Task: estimate the GGA-PBEsol result for the (100) face of Mn3Co4Ga (No. 139) (9.9 Å film).
Answer: work function 4.82 eV

Task: estimate the r²SCAN result for the (110) surface of RhAuCuZn (F-43m) (8.5 Å film).
Answer: density of states within about 0.2 eV of the Fermi level 0.336 states/eV per atom

Task: estimate the GGA-PBEsol result for RhNbO4 (P2/c).
Answer: mean electron mass 0.72 electron masses

Task: estimate the GGA-PBEsol result for Fe9Al8In4 (No. 1).
Answer: net moment 0.75 μB per atom

Task: estimate the GGA-PBEsol result for the (100) face of SrMgPd (No. 62) (15.0 Å film).
Answer: work function 3.67 eV

Task: estimate the GGA-PBEsol result for the (110) surface of BiO2 (C2/c) (5.9 Å film).
Answer: calculated band gap 0.00 eV
Measurements on bulk BiO2 (C2/c) find a band gap of 2.0 eV (powder).

Task: estimate the HSE06 result for B3PAsSb (No. 8).
Answer: calculated smallest direct gap 1.703 eV

Q: What does r²SCAN+rVV10 give for a neutral Ni vacancy in VNi (P4/nmm) (32-atom cell)?
A: The density of states within about 0.4 eV of the Fermi level is 0.880 states/eV per atom.

Q: What does r²SCAN give for the (110) face of LaAu2 (No. 74) (3.9 Å film)?
A: The surface energy is 1.04 J/m².

Task: estimate the GGA-PBEsol result for substitutional Sn on the As site (Sn_As) in HfCo4As2 (No. 136) (1 in 8).
Answer: substitution energy 1.72 eV

Task: estimate the HSE06 result for a neutral vacant S site (Vac_S) in AgHS (No. 12) (24-atom cell).
Answer: calculated widest gap near the Fermi level 2.308 eV and calculated gap between filled and empty levels 2.308 eV

Task: estimate the GGA-PBEsol result for a neutral Pt-on-Al antisite (site 3 of 3) in Pt2Ni3Al5 (P4/mmm) (40-atom cell, from the pure elements).
Answer: defect formation energy 0.48 eV

Q: What does GGA-PBEsol give for a (010) film of LiFePb2O6 (about 8 Å thick (on the ordered crystal's own axes)) (remark: not the ground state)?
A: The lattice constant a is 6.144 Å, the lattice constant b is 11.01 Å, the mean distance to the nearest neighbour is 1.907 Å and the height between the outermost atoms is 5.970 Å.

Task: estimate the r²SCAN+SOC result for a neutral vacant Au site (Vac_Au) in Mg4Sc5Au (No. 123) (40-atom cell).
Answer: density of states within about 0.4 eV of the Fermi level 0.941 states/eV per atom

Q: What does r²SCAN give for a neutral Pd-on-Cu antisite (Pd_Cu) (site 2 of 2) in YPd6Cu6 (No. 12) (26-atom cell)?
A: The mean outward shift of the defect site's first shell of neighbours is 0.050 Å and the largest shift of a host atom is 0.069 Å.

Q: What does r²SCAN give for the (11-20) face of HgBiAs (No. 160) (4.0 Å film) (remark: doubtful: it includes the strain energy of another functional's geometry)?
A: The surface energy is 0.32 J/m².